When Fe4C (Pm-3m) (using the Fe4N cell parameters) is calculated with LDA, the shear modulus (Hill average) is 149.7 GPa, the Young's modulus (Hill average) is 382.1 GPa, the elastic constant C11 is 590.4 GPa, the elastic constant C12 is 132.2 GPa, the elastic constant C44 is 111.8 GPa and the largest spin moment on one atom is 2.686 μB.
When Ti3TaCo12 (R-3m) is calculated with MACE-MPA-0 (machine-learned potential), the shear modulus (Hill average) is 83.94 GPa, the Young's modulus (Hill average) is 220.6 GPa, the elastic constant C11 is 345.9 GPa, the elastic constant C12 is 139.2 GPa, the elastic constant C13 is 108.6 GPa and the elastic constant C33 is 372.4 GPa.
We ran PET-MAD-S 1.6 (machine-learned potential) on ordered Hf0.5Ti0.5MoS4 (C2/m) and found that its shear modulus (Hill average) is 36.39 GPa, its Young's modulus (Hill average) is 88.41 GPa, its Poisson's ratio (Hill average) is 0.215, its longitudinal speed of sound in a polycrystal is 4.569 km/s, its transverse speed of sound in a polycrystal is 2.753 km/s and its elastic Debye temperature is 337.0 K.
When Co3Ni5Ge2Si2 (P3m1) is calculated with PET-OMat-S (machine-learned potential), the shear modulus (Hill average) is 51.09 GPa, the Young's modulus (Hill average) is 141.1 GPa, the elastic constant C11 is 312.2 GPa, the elastic constant C12 is 213.9 GPa, the elastic constant C13 is 103.5 GPa and the elastic constant C33 is 317.6 GPa.
When CsBaI3 (Pm-3m) is calculated with GGA-PBE, the shear modulus (Hill average) is 4.44 GPa, the Young's modulus (Hill average) is 11.78 GPa, the elastic constant C11 is 27.66 GPa, the elastic constant C12 is 3.14 GPa and the elastic constant C44 is 1.88 GPa.
We ran SevenNet-l3i5 (machine-learned potential) on MnFe2Pt4Pd5 (Pmmm) and found that its shear modulus (Hill average) is 77.29 GPa, its Young's modulus (Hill average) is 203.4 GPa, its Poisson's ratio (Hill average) is 0.316, its longitudinal speed of sound in a polycrystal is 4.572 km/s, its transverse speed of sound in a polycrystal is 2.373 km/s and its elastic Debye temperature is 321.3 K.
We ran LDA on Cs4SnS4 (P-43m) and found that its shear modulus (Hill average) is 9.96 GPa, its Young's modulus (Hill average) is 26.41 GPa, its elastic constant C11 is 42.08 GPa, its elastic constant C12 is 16.72 GPa and its elastic constant C44 is 8.47 GPa.
When delta-VN is calculated with GGA-PBEsol (remark: doubtful: two programs disagree under PBEsol), the shear modulus (Hill average) is 173.1 GPa, the Young's modulus (Hill average) is 444.0 GPa, the elastic constant C11 is 680.6 GPa, the Poisson's ratio (Hill average) is 0.283, the longitudinal speed of sound in a polycrystal is 9.514 km/s and the transverse speed of sound in a polycrystal is 5.234 km/s. Experimentally, it has a shear modulus of 159 GPa (isotropic average) and a Young's modulus of 357 GPa (NaCl type). Experimentally, VN (Fm-3m) has a C11 of 533 GPa (film, line-focus acoustic microscopy) and a Poisson's ratio of 0.256 (film, VRH average of measured elastic constants).
When BaCaTi2O6 (R3m) is calculated with rigid-ion Morse (force field) (remark: doubtful), the shear modulus (Hill average) is 95.53 GPa, the Young's modulus (Hill average) is 241.0 GPa, the elastic constant C11 is 251.4 GPa, the elastic constant C12 is 126.8 GPa, the elastic constant C44 is 127.2 GPa and the Poisson's ratio (Hill average) is 0.261.
We ran PET-OMat-S (machine-learned potential) on PtCoSi4 (R-3m) and found that its shear modulus (Hill average) is 47.41 GPa, its Young's modulus (Hill average) is 129.7 GPa, its elastic constant C11 is 232.9 GPa, its elastic constant C12 is 124.8 GPa, its elastic constant C13 is 134.3 GPa and its elastic constant C33 is 217.6 GPa.
When PtPdNi2 (R3m) is calculated with PET-OMat-S (machine-learned potential), the shear modulus (Hill average) is 78.93 GPa, the Young's modulus (Hill average) is 209.1 GPa, the elastic constant C11 is 328.4 GPa, the elastic constant C12 is 154.5 GPa, the elastic constant C13 is 125.2 GPa and the elastic constant C33 is 320.8 GPa.
We ran PET-OMat-S (machine-learned potential) on La2AlFeO6 (P4/mmm) and found that its shear modulus (Hill average) is 108.9 GPa, its Young's modulus (Hill average) is 254.3 GPa, its elastic constant C11 is 253.7 GPa, its elastic constant C12 is 65.06 GPa, its elastic constant C13 is 60.53 GPa and its elastic constant C33 is 270.4 GPa.
When Ba2TaRuO6 (P4/mmm) is calculated with MACE-MPA-0 (machine-learned potential), the shear modulus (Hill average) is 71.39 GPa, the Young's modulus (Hill average) is 185.8 GPa, the elastic constant C11 is 269.3 GPa, the elastic constant C12 is 107.7 GPa, the elastic constant C13 is 116.0 GPa and the elastic constant C33 is 198.6 GPa.
We ran PET-OMat-S (machine-learned potential) on MgTe3 (P-421m) and found that its shear modulus (Hill average) is 8.61 GPa, its Young's modulus (Hill average) is 22.20 GPa, its elastic constant C11 is 53.54 GPa, its elastic constant C12 is 25.77 GPa, its elastic constant C13 is 6.35 GPa and its elastic constant C33 is 14.61 GPa.
When ZnSiPSb (Pmm2) is calculated with PET-OMat-S (machine-learned potential), the shear modulus (Hill average) is 31.53 GPa, the Young's modulus (Hill average) is 80.87 GPa, the Poisson's ratio (Hill average) is 0.282, the longitudinal speed of sound in a polycrystal is 4.893 km/s, the transverse speed of sound in a polycrystal is 2.695 km/s and the elastic Debye temperature is 312.0 K.
When Co9Ag (Amm2) is calculated with PET-OMat-S (machine-learned potential), the shear modulus (Hill average) is 75.87 GPa, the Young's modulus (Hill average) is 196.8 GPa, the Poisson's ratio (Hill average) is 0.297, the longitudinal speed of sound in a polycrystal is 5.349 km/s, the transverse speed of sound in a polycrystal is 2.875 km/s and the elastic Debye temperature is 422.8 K.
When Al3P2Sb (P3m1) is calculated with PET-OMAD-S (machine-learned potential), the shear modulus (Hill average) is 33.88 GPa, the Young's modulus (Hill average) is 87.41 GPa, the elastic constant C11 is 115.3 GPa, the elastic constant C12 is 49.74 GPa, the elastic constant C13 is 38.68 GPa and the elastic constant C33 is 140.6 GPa.
We ran PET-OMat-S (machine-learned potential) on FePt2Co (Pmmm) and found that its shear modulus (Hill average) is 130.9 GPa, its Young's modulus (Hill average) is 239.9 GPa, its Poisson's ratio (Hill average) is -0.083, its longitudinal speed of sound in a polycrystal is 3.898 km/s, its transverse speed of sound in a polycrystal is 2.860 km/s and its elastic Debye temperature is 389.4 K.
We ran PET-MAD-S 1.6 (machine-learned potential) on Zr2TiN3 (P2/m) and found that its shear modulus (Hill average) is 137.5 GPa, its Young's modulus (Hill average) is 342.6 GPa, its highest zone-centre vibration of the computed cell is 565.2 cm⁻¹ and its energy relative to the P21/m order is 9.012 meV/atom.
We ran GGA-PBEsol on LiScS2 (R-3m) and found that its shear modulus (Hill average) is 40.06 GPa, its Young's modulus (Hill average) is 98.21 GPa, its elastic constant C11 is 137.9 GPa, its elastic constant C12 is 34.40 GPa and its elastic constant C13 is 27.71 GPa.
We ran SevenNet-0 (machine-learned potential) on wurtzite AlN (P63mc) and found that its shear modulus (Hill average) is 101.5 GPa, its Young's modulus (Hill average) is 259.4 GPa, its elastic constant C11 is 343.0 GPa, its elastic constant C12 is 147.8 GPa, its elastic constant C13 is 110.5 GPa and its elastic constant C33 is 325.9 GPa. Experimentally, it has a shear modulus of 131 GPa, a Young's modulus of 350 GPa (hexagonal, ceramic, approximate), a C11 of 410 GPa, a C12 of 140 GPa (wurtzite, 300 K), a C13 of 100 GPa and a C33 of 389 GPa.
We ran MACE-MPA-0 (machine-learned potential) on CrMnAs2 (Pmc21) and found that its shear modulus (Hill average) is 69.29 GPa, its Young's modulus (Hill average) is 150.2 GPa, its Poisson's ratio (Hill average) is 0.084, its longitudinal speed of sound in a polycrystal is 4.635 km/s, its transverse speed of sound in a polycrystal is 3.124 km/s and its elastic Debye temperature is 411.6 K.
We ran PET-OMAD-S (machine-learned potential) on Sn6SeTe5 (P2/m) and found that its shear modulus (Hill average) is 21.67 GPa, its Young's modulus (Hill average) is 56.34 GPa, its Poisson's ratio (Hill average) is 0.300, its longitudinal speed of sound in a polycrystal is 3.401 km/s, its transverse speed of sound in a polycrystal is 1.818 km/s and its elastic Debye temperature is 194.2 K.
When ZrZnP (P-62m) is calculated with SevenNet-l3i5 (machine-learned potential), the shear modulus (Hill average) is 25.50 GPa, the Young's modulus (Hill average) is 71.67 GPa, the elastic constant C11 is 158.9 GPa, the elastic constant C12 is 123.5 GPa, the elastic constant C13 is 96.97 GPa and the elastic constant C33 is 181.3 GPa.